Calculated properties

Br2 Nb1 S2 (C2/m)
functional: HSE06+D3
ΔH_f: -0.96 eV per atom

Ni1 Sc1 Si2 (Cmcm)
functional: r²SCAN
ΔH_f: -0.77 eV per atom

Ba1 Ge3 Te4 (R-3m)
functional: r2SCAN+rVV10
ΔH_f: -0.45 eV per atom

As1 Ba1 Pd1 (P-6m2)
functional: r2SCAN+rVV10
ΔH_f: -1.07 eV per atom

H3 K1 Se10 Si4 (R3)
functional: r2SCAN+rVV10
ΔH_f: -0.46 eV per atom

BeCN2 (Cmc21)
functional: r²SCAN
ΔH_f: -0.60 eV per atom

Ca1 Ga3 Pd1 (Cmcm)
functional: r²SCAN
ΔH_f: -0.65 eV per atom

Zn(OH)2 (Cmc21)
functional: r2SCAN+D4
ΔH_f: -1.28 eV per atom
measured: Zn(OH)2 (P212121): formation enthalpy = -642 kJ/mol (298 K)

Br6 La1 Na1 Sr1 (P3)
functional: r²SCAN
ΔH_f: -2.23 eV per atom

Ca5MgTi6O18 (P3)
functional: r²SCAN
ΔH_f: -3.37 eV per atom

Li1 O2 Ti1 (Fddd)
functional: r2SCAN+U
ΔH_f: -2.85 eV per atom

Al1 As1 Si3 (Cc)
functional: r2SCAN+rVV10
ΔH_f: -0.03 eV per atom

bismuth(V) fluoride (I4/m)
functional: r2SCAN+rVV10
ΔH_f: -1.98 eV per atom

Ir1 K1 Te2 (R-3m)
functional: r2SCAN+rVV10
ΔH_f: -0.62 eV per atom

CuGe2P2 (I-4)
functional: GGA-PBEsol
ΔH_f: 0.01 eV per atom

Ba2Zn2As2O (C2/m)
functional: r²SCAN
ΔH_f: -1.41 eV per atom

Ba2TiSi2O8 (P4bm)
functional: GGA-PBEsol
ΔH_f: -3.10 eV per atom

Ge2 Sr1 Zn2 (I4/mmm)
functional: r2SCAN+rVV10
ΔH_f: -0.43 eV per atom

Fe3 Te3 Tl1 (P21/m)
functional: r²SCAN
ΔH_f: -0.03 eV per atom

Tl2In2Te3 (R-3m)
functional: r2SCAN+rVV10
ΔH_f: -0.36 eV per atom

Be2 Ca3 Na1 S2 Si2 (R-3m)
functional: r²SCAN
ΔH_f: -1.02 eV per atom

Cu3 K1 Sb5 (P6/mmm)
functional: r²SCAN
ΔH_f: 0.02 eV per atom

Cu1 Zr2 (I4/mmm)
functional: r2SCAN+rVV10
ΔH_f: -0.12 eV per atom
measured: formation enthalpy = -32.85 kJ/mol (high-temperature calorimetry)

ZnGa2As2PH3S (Cmc21)
functional: HSE
ΔH_f: -0.30 eV per atom